DFT results

compound	space group	functional	remark	enthalpy of formation [eV atom⁻¹]	experiment
Cd<sub>4</sub>Zn<sub>2</sub>SeS<sub>5</sub>	P3m1	DFT-LDA	-	-0.70	-
delafossite AgAlO2	R-3m	r2SCAN meta-GGA	doubtful: it includes the strain energy of another functional's geometry	-2.15	-
MoFe<sub>2</sub>Al	Fm-3m	DFT (PBE)	doubtful: it includes the strain energy of another functional's geometry	-0.14	-
Mg3SnO4	Cmmm	MACE-MPA-0 (machine-learned potential)	-	-2.17	-
Ta<sub>2</sub>Nb<sub>3</sub>P<sub>5</sub>	P-6m2	PET-OMat-S (machine-learned potential)	-	-0.96	-
Al2CO	P-6m2	DFT-LDA	-	-1.40	-
TiIr2NiSi4	Pm	DFT (PBEsol)	-	-0.47	-
SnSi<sub>3</sub>C<sub>4</sub>	P3m1	MACE-MPA-0 (machine-learned potential)	-	0.08	-
ZrO<sub>2</sub>	Pca2<sub>1</sub>	DFT-LDA	doubtful: it includes the strain energy of another functional's geometry	-3.87	ZrO2 (baddeleyite, P21/c): formation enthalpy -258.2 kcal/mol
TaNbBi<sub>2</sub>	Imm2	PET-OMat-S (machine-learned potential)	-	0.50	-
AuAg<sub>3</sub>	R-3m	DFT (PBEsol)	doubtful: it includes the strain energy of another functional's geometry	0.00	-
HfTa2WC4	R3m	MACE-MPA-0 (machine-learned potential)	-	-0.57	-
Ta6BSi2	P-62m	DFT (PBE)	-	-0.44	-
WO<sub>3</sub>	P4/nmm	DFT (PBEsol)	doubtful: it includes the strain energy of another functional's geometry	-2.18	WO3 (P21/c): formation enthalpy -842.9 kJ/mol
cubic perovskite PbTiO<sub>3</sub>	-	TPSS	doubtful: it includes the strain energy of another functional's geometry	-2.36	PbTiO3 (P4mm): formation enthalpy -1194 kJ/mol (298 K, Kubaschewski's thermochemical tables)
Na<sub>2</sub>Li<sub>2</sub>OSe	R-3m	DFT (PBE)	-	-1.04	-